Computed values

compound  symmetry  case  theory  result  measured
Ba3 In2 O6  No. 139  -  r2SCANh, of the electrons alone, at long wavelengths  birefringence 0.050; refractive index 1.997  -
Li2 O6 Te1 Ti1  No. 34  -  HSE  calculated least direct gap 4.24 eV; calculated band gap with spin-orbit coupling 4.24 eV  band gap 3.67 eV
As1 B2 P1  No. 115  -  HSE  net moment 0.00 μB per atom  -
N4 Ti3 Zr1  No. 65  -  r²SCAN  spread of the superconducting gap over the Fermi surface in r2SCAN, with any correction for spin-orbit coupling 35 %; London penetration depth without defects in r2SCAN, with any correction for spin-orbit coupling 37 nm; coherence length without defects in r2SCAN, with any correction for spin-orbit coupling 37 nm; product of λ and the phonons' mean square energy in r2SCAN, with any correction for spin-orbit coupling 1206 meV²; logarithmic mean energy of the phonons that couple in r2SCAN, with any correction for spin-orbit coupling 29.6 meV  -
AgZnGaS3  C222  temperature: 300, bands: hse06, carriers: holes, doping: 19  r2SCAN's bands fitted to HSE06's (with spin-orbit coupling)  band gap of the bands used, in HSE06 with spin-orbit coupling 2.07 eV  -
Ag1 As1 Hg1 O4  No. 43  -  r²SCAN  density 7.35 g/cm³; energy above competing phases 5 meV/atom; cohesive energy 3.38 eV/atom  -
In1 N1 Y3  No. 221  -  r²SCAN  spin polarisation of the current, negative for the minority spin 0.00 %; lowest plasma frequency of any direction 3.13 eV; highest plasma frequency of any direction 3.13 eV; resistivity times mean free path 23.1 10⁻¹⁶ Ω m²; resistivity times mean free path, along the best axis 23.1 10⁻¹⁶ Ω m²; resistivity times mean free path, along the worst axis 23.1 10⁻¹⁶ Ω m²  -
Ba1 Bi1 O6 Sb1 Sr1  No. 146  -  r²SCAN  calculated band gap 2.52 eV  -
Ag2 Sb1 Se3  No. 62  -  r2SCAN+rVV10  energy of formation -0.17 eV per atom  -
Ni3 Ti5  No. 123  -  r²SCAN  density 6.05 g/cm³; energy above competing phases 24 meV/atom; cohesive energy 4.96 eV/atom; states at Fermi level 0.80 per eV per atom  -
Ga1 S3 Sc4  No. 194  spin-orbit: if heavy  isotropic Eliashberg theory in r2SCAN  superconducting temperature by isotropic Eliashberg theory in r2SCAN, with any correction for spin-orbit coupling 3.3 K  -
Ca1 Ge8 Sr3(0001) slab  No. 155  -  r²SCAN  surface energy 0.64 J/m²  -